formula & symmetry & experiment & functional & remark & result \\
\hline
SmPtGeBr7 & P21/m & - & r2SCAN+rVV10 & 4f levels left out & computed energy gap 0.89 eV \\
NiTeSe5 & P1 & - & r2SCAN+rVV10 & - & computed energy gap 0.24 eV \\
cuprite-type silver(I) oxide & - & volume 17.50 Å³/atom (diffraction) & r²SCAN & - & average volume per atom 17.9 Å³/atom \\
hexagonal B4Be4Nb3Ta & P-6m2 & - & r²SCAN & - & modulus of rigidity 225 GPa; Young's modulus (Y) 514 GPa \\